Calculated properties

AgMgAsS4 [I-4] by mBJ -> electron effective mass m* 0.91 m₀
monoclinic Ga4S3Se [Cm, #8] by MACE-MPA-0+D3(BJ) (machine-learned potential) -> atomic volume 23 Å3/atom
tetragonal Al2Se2Te [I41md, #109], pressurized to 2 GPa by r2SCAN (remark: without LO-TO splitting) -> highest phonon wavenumber at q = 0 (without LO–TO splitting) 446 cm⁻¹
triclinic Br3ClKOV [P1, #1] by r2SCAN (remark: doubtful) -> average ε∞ 4.039, polarization-averaged long-wavelength refractive index 2.010
monoclinic Al2Cs2SSe3 [Pm, #6] by r2SCAN+D4 -> theoretical bandgap 3.4 eV
Co2NbSi2 [I4/mmm] by MS2 -> density of states N(E) averaged over approximately EF ± 0.2 eV 0.430 states/eV per atom
Al by PBEsol -> density of states N(E) averaged over approximately EF ± 0.2 eV 0.385 states/eV per atom, Fermi velocity averaged over the Fermi surface 14.91 10⁵ m/s, free-carrier plasma energy averaged over all directions 12.45 eV, ρ0λ averaged over transport directions 5.008 10⁻¹⁶ Ω m²; vs observed: plasma energy 12.5 eV (Drude fit to optical data), product of resistivity and mean free path 7.6 10⁻¹⁶ Ω m² (single crystal, by Fuchs' model, residual resistivity against thickness)
tetragonal AgLaMgY [P4mm, #99] by PBEsol -> elastic stiffness coefficient c13 40.41 GPa, elastic stiffness coefficient c33 59.78 GPa, elastic stiffness coefficient c44 30.96 GPa, free-carrier plasma energy averaged over all directions 3.064 eV, in-plane Drude plasma frequency 3.151 eV, ωp ∥ c 2.881 eV
tetragonal Al3LaPt [I4mm, #107], in the unit cell of SrPtAl3 by LDA -> theoretical bandgap 0.0 eV
monoclinic HgMgSn2Te4 [P2/m, #10] by PET-OMat-S (machine-learned potential) -> atomic volume 30 Å3/atom
hexagonal Ni2SbZr [P63/mmc, #194] by SCAN -> atomic volume 16 Å3/atom
rhombohedral GeO6Sc2Zn [R3, #146] by r2SCAN -> atomic volume 11 Å3/atom
tetragonal BiBrCa4Te2 [I4/mmm, #139], pressurized to 1 GPa by r2SCAN (remark: without LO-TO splitting) -> highest phonon wavenumber at q = 0 (without LO–TO splitting) 187 cm⁻¹
monoclinic N6Zn [C2, #5], -2.4% equibiaxial strain in (001) by DSH -> theoretical minimum vertical band gap 6.582 eV
hexagonal AuIrO2 [P63/mmc, #194] by r2SCAN+SOC -> reciprocal of the direction-averaged inverse hole effective mass 3.353 m₀
cubic AgAuCaIn [F-43m, #216] by HISS -> density of states N(E) averaged over approximately EF ± 0.4 eV 0.324 states/eV per atom, energy relative to the composition-weighted average of CaAg2In and CaAu2In in their Fm-3m forms -13.13 meV per atom
tetragonal C2Hf3N2Ti [P4mm, #99] by MACE-MPA-0 (machine-learned potential) -> polycrystalline shear modulus in the Voigt-Reuss-Hill approximation 179.8 GPa, Young's modulus E in the Hill approximation 443.2 GPa, elastic stiffness coefficient c11 522.2 GPa, elastic stiffness coefficient c12 169.0 GPa, elastic stiffness coefficient c13 145.2 GPa, elastic stiffness coefficient c33 527.1 GPa
rhombohedral CNNaO [R-3, #148] by r2SCAN -> ΔHf -0.2 eV atom⁻¹
tetragonal AlPt2W [P4/mmm, #123] by r2SCAN (remark: without LO-TO splitting) -> highest phonon wavenumber at q = 0 (without LO–TO splitting) 324 cm⁻¹
InGaTe2I2 [P1] by r2SCAN+D3(BJ) -> highest zone-center phonon frequency of the computed cell 241.2 cm⁻¹, energy relative to the composition-weighted average of InTeI and GaTeI in their C2/m forms 9.769 meV per atom
orthorhombic IrMo4Nb2Pt [Pmmm, #47] by PBEsol -> density of states N(E) averaged over approximately EF ± 0.2 eV 1.146 states/eV per atom, polycrystalline shear modulus in the Voigt-Reuss-Hill approximation 98.64 GPa, Young's modulus E in the Hill approximation 264.0 GPa, Poisson's ratio (Hill) 0.338, longitudinal sound velocity vl (polycrystalline) 5.643 km/s, transverse acoustic velocity vT in polycrystalline form 2.789 km/s
monoclinic Br2Cl2CsInRb2 [P2/m, #10] by vdW-DF-cx -> theoretical bandgap 3.4 eV
half-Heusler HfPbPt by rSCAN -> atomic volume 22 Å3/atom
VTiSiC3 [P3m1], at 1.5 GPa by PBEsol -> theoretical bandgap 0.0 eV